First-principles data

Compound & Space group & Case & Functional & Remark & Result & measured \\
\hline
spinel MnFe2O4 & Fd-3m & - & r²SCAN & - & isotropic shear modulus 62.6 GPa; isotropic Young's modulus 167 GPa; isotropic Poisson's ratio 0.337; elastic constant C11 227 GPa; elastic constant C33 227 GPa; elastic constant C44 82.7 GPa & - \\
AgTe & Pnma & on the r2SCAN+rVV10 structure & G0W0 and the Wannier-Mott model, for the lowest exciton, which may be dark or indirect & with the binding by the Wannier–Mott model & calculated optical gap 0.76 eV & band gap = 0.73 eV (orthorhombic) \\
Mg7Si4O14(OH)2 & C2, No. 5 & - & vdW-DF-cx & - & energy of formation -2.71 eV/atom & - \\
sodium borohydride & P42/nmc, No. 137 & - & r²SCAN & - & lattice constant a 4.294 Å; lattice constant c 5.802 Å & a = 4.332, c = 5.869 Å (10 K, neutron powder diffraction) \\
L21 Ni2HfSn & - & - & rev-vdW-DF2 & - & volume 15.2 Å³/atom & volume = 15.19 Å³/atom (diffraction) \\
wittichenite BiCu3S3 & - & - & HSE & without LO-TO splitting & top optical phonon 340 cm-1 & BiCu3S3 (P212121): highest zone-centre phonon = 331 cm⁻¹ (film, Raman) \\
Sn2Ta2O7 & Fd-3m & - & rev-vdW-DF2 & - & lattice constant a 10.668 Å & a = 10.47 Å (diffraction) \\
dithallium tritelluride & Cc, No. 9 & on the r2SCAN+rVV10 structure & G₀W₀@PBE & - & calculated band gap 0.66 eV & Tl2Te3 (C2/c): band gap = 0.7 eV \\
rock-salt silver(I) fluoride & - & - & revTPSS & - & volume 14.8 Å³/atom & volume = 14.89 Å³/atom (diffraction) \\
B11 TiAu & P4/nmm & - & r²SCAN & - & cohesive energy 4.50 eV per atom & - \\
BaSm2ZnO5 & Pnma & - & r²SCAN+D3 & - & static permittivity 20.6 & static permittivity = 19.5 (ceramic, at microwave frequency) \\
rock-salt ZrN & Fm-3m & - & r²SCAN0 & - & isotropic shear modulus 168 GPa; isotropic Young's modulus 421 GPa; isotropic Poisson's ratio 0.251; elastic constant C11 592 GPa; elastic constant C12 127 GPa; elastic constant C13 127 GPa & shear modulus = 159 GPa (NaCl type), Young's modulus = 510 GPa (fcc), Poisson's ratio = 0.25, C11 = 471 GPa (295 K, neutron scattering), C12 = 88 GPa (295 K, neutron scattering) \\